compound & space group & system & theory & remark & maximum zone-center phonon frequency (no LO-TO splitting) [cm-1] & experiment \\
\hline
CdSnSe$_{2}$ & P4/mmm & lattice fixed to that of CdHgSe$_{2}$ & BEEF-vdW & without LO-TO splitting & 132 & - \\
LaCoSn$_{5}$ & P4/mmm & - & DFT (LDA) & without LO-TO splitting & 171 & - \\
ordered Ga$_{0.4}$Al$_{0.6}$N & R3m & ε$_{biax}$ = -2.4% in the (0001) plane & DFT (PBEsol) & without LO-TO splitting & 852 & - \\
LaPdSi & P$\bar{6}$m2 & [1$\bar{1}$00] axis strained uniaxially by +1.2% & DFT (r2SCAN) & without LO-TO splitting & 296 & - \\
BaLaPd2P2 & P-3m1 & - & DFT (PBEsol) & without LO-TO splitting & 291 & - \\
anatase HfO$_{2}$ & - & at 3 GPa & optB88-vdW & without LO-TO splitting & 666 & HfO2 (P21/c) at ambient pressure: highest zone-centre phonon 773 cm⁻¹ (Raman scattering) \\
TaPtZn$_{2}$ & P4mm & - & PET-OMat-S (machine-learned potential) & without LO-TO splitting & 196 & - \\
ordered Ba$_{0.5}$Ca$_{0.5}$Se & R$\bar{3}$m & - & DFT (PBEsol) & without LO-TO splitting & 207 & - \\
ordered Ba$_{0.5}$Ca$_{0.5}$HfO$_{3}$ & Imm2 & lattice fixed to that of SrCaHf$_{2}$O$_{6}$ & DFT (PBEsol) & without LO-TO splitting & 826 & - \\
CuPt$_{2}$Zn & I$\bar{4}$m2 & - & hybrid DFT (HSE06) & without LO-TO splitting & 193 & - \\
ordered AgGaS$_{1.5}$Te$_{0.5}$ & C2 & ε$_{biax}$ = -1.5% in the (010) plane & DFT (r2SCAN) & without LO-TO splitting & 351 & - \\
Li2TiO3 & Cmmm & - & DFT (PBEsol) & without LO-TO splitting & 650 & - \\